DFT results

W2SnS3Se3 (Cm), biaxially strained by -1.6% in the (001) plane / optB88-vdW / computed smallest direct gap: 0.597 eV
Be2Al2Si2P5N (P1), uniaxial [100] strain of -3.6%, laterally clamped / HSE06 / computed smallest direct gap: 1.591 eV
CaAl2Se4 (I422) / LDA / computed smallest direct gap: 2.730 eV
CdAl2Se4 (I-42m), on the lattice of CuAl2Se4 / AM05 / computed smallest direct gap: 1.959 eV; vs experiment: unstrained CdAl2Se4 (I-4): band gap 3.08 eV (13 K, optical energy gap)
AgZn3InS5 (P1) / DSH / computed smallest direct gap: 2.986 eV
beta-GaS (P63/mmc), +2.25% uniaxial strain along [0001] / LDA / computed smallest direct gap: 1.633 eV; vs experiment: unstrained GaS (P63/mmc): smallest direct gap 2.8 eV (298 K, approximate one-photon absorption edge)
SrHN (I4mm) / r2SCAN / computed smallest direct gap: 2.351 eV
SnGe2Si2 (Imm2) / HSE06 / computed smallest direct gap: 0.542 eV
Ti2Si3C5 (P3m1), same cell size and shape as W2Si3C5 / HSE06 / computed smallest direct gap: 1.081 eV
PbBiVO5 (P-1) / HSE06 / computed smallest direct gap: 4.066 eV
33R-carborundum / PBEsol+D3(BJ) / computed smallest direct gap: 2.998 eV; vs experiment: SiC (3C, F-43m): smallest direct gap 6.0 eV (298 K)
MgZnSeTe (R3m), biaxially strained by -1.6% in the (0001) plane / MGGAC / computed smallest direct gap: 3.050 eV
Cs3AuF6 (P-1), at 4 GPa / HSE06 / computed smallest direct gap: 3.459 eV
Ca2Zn4S5Se (P3m1) / TASK / computed smallest direct gap: 2.933 eV
Ruddlesden-Popper Ba2ZrO4, +4.5% [110]/[001] shear strain / GLLB-SC / computed smallest direct gap: 6.048 eV
ZnSnCl6 (R-3) / DSH / computed smallest direct gap: 4.232 eV